GdNi5 (P6/mmm) (-1.5% uniaxial strain along [11-20]) was studied in TPSS, where its net magnetic moment equals 1.41 μB per atom. In the lab, unstrained GdNi5 (P6/mmm) shows a saturation moment per atom of 1.087 μB (polycrystal, 2 K, SQUID magnetometry up to 7 T).
SnGe₉Si₂ (P3m1) (-2.4% (0001) biaxial strain) was studied in GFN1-xTB (tight binding), where its energy relative to the unstrained cell equals 9.283 meV/atom and its mean in-plane stress, positive in tension equals -2.885 GPa.
Within r2SCAN, SrZrAl₈ (C2/m) is found to have a density of states within about 0.2 eV of the Fermi level of 0.401 states/eV per atom.
A 2D slab of Re₂VS₄Se₂ (+2% in-plane biaxial strain) was studied in PBEsol, where its mean distance to the nearest neighbour equals 2.382 Å, its height between the outermost atoms equals 3.166 Å, its shortest distance from S to its first shell of neighbours equals 2.329 Å and its longest distance from S to its first shell of neighbours equals 2.429 Å.
hexagonal Rb3Sb (P63/mmc) (-1.5% uniaxial strain along [1-100]) was studied in MACE-MPA-0 (machine-learned potential), where its lowest optical phonon at the zone centre (negative if imaginary) equals 27.73 cm⁻¹.
Within PBE+D3(BJ), Re₂S₃Te (Imm2) (constrained to the W₂S₃Te lattice) is found to have a density of states within about 0.4 eV of the Fermi level of 0.588 states/eV per atom.
NbWSSe3 (P3m1) (+3% biaxial strain in the (0001) plane) was studied in PBE+D3(BJ), where its volume equals 20.8 Å³ per atom.
Mg₄SiGe (P4/mmm) (uniaxial [100] strain of -3%) was studied in r2SCAN+D3(BJ), where its energy relative to the unstrained cell equals 7.546 meV/atom and its uniaxial stress, positive in tension equals -3.902 GPa.
WNbMo₂ (P2/m) was studied in r2SCAN, where its density of states within about 0.2 eV of the Fermi level equals 0.420 states/eV per atom and its mean Fermi velocity equals 7.961 10⁵ m/s.
Sb2Se2Te (R-3m) (+1% biaxial strain in the (0001) plane) was studied in GLLB-SC, where its calculated band gap equals 0.47 eV.
A sheet of NiBr2 was studied in HSE06, where its largest spin moment on one atom equals 1.566 μB.
Within LDA, Cu₂ZnGeSe₄ (I4̄) (-4.5% (100) biaxial strain, out-of-plane dimension fixed) is found to have a mean in-plane stress, positive in tension of -9.322 GPa.
Within optB88-vdW, Cd₂SeTe (P4̄m2) (+3% (001) biaxial strain, out-of-plane dimension fixed) is found to have a calculated smallest direct gap of 0.166 eV.
rock-salt InN (Fm-3m) was studied in PBEsol, where its density of states at the Fermi level equals 0.005 states/eV per atom.
Within revPBE, Cd5SeTe4 (R3m) (remark: doubtful: it includes the strain energy of another functional's geometry) is found to have a formation energy of -0.48 eV per atom.
Within PBE, Zn₅S₃SeTe (R3m) is found to have a lattice constant a of 3.997 Å, a lattice constant c of 49.08 Å, a density of 4.620 g/cm³, a mean distance to the nearest neighbour of 2.401 Å, a shortest distance from Zn to its first shell of neighbours of 2.339 Å and a longest distance from Zn to its first shell of neighbours of 2.661 Å.
Within AM05, SnGe2Se3 (P-3m1) (+1% biaxial strain in the (0001) plane) is found to have an energy relative to the unstrained cell of 1.371 meV/atom and a mean in-plane stress, positive in tension of 0.965 GPa.
Within r2SCAN, SnSiO₄ (Ima2) (remark: doubtful) is found to have a hole mass (harmonic mean over directions) of 1.774 m_e.
Within GFN1-xTB (tight binding), SnSi₄C₅ (Imm2) (+0.5% (001) biaxial strain) is found to have an energy relative to the unstrained cell of 0.595 meV/atom and a mean in-plane stress, positive in tension of 1.633 GPa.
Within PBEsol, T2-V₅B₂Si is found to have a density of states within about 0.4 eV of the Fermi level of 0.472 states/eV per atom.
Within BLYP, TaTi₂IrO₈ (Pmmm) is found to have a density of states within about 0.4 eV of the Fermi level of 0.299 states/eV per atom.
Within PBEsol, Ta₃AlC₂ MAX phase (+2.4% (0001) biaxial strain) is found to have a volume of 13.4 Å³ per atom. Experiment gives unstrained Ta3AlC2 (P63/mmc) a volume of 13.18 Å³/atom (293 K, diffraction).
SrHfO₃ (Cmcm) (uniaxial [100] strain of -1%) was studied in PBE (remark: doubtful), where its hole mass (harmonic mean over directions) equals 1.832 m_e.
Within PBE+U, Eu₂RuGe₃ (P6₃/mmc) is found to have a formation energy of -0.41 eV per atom.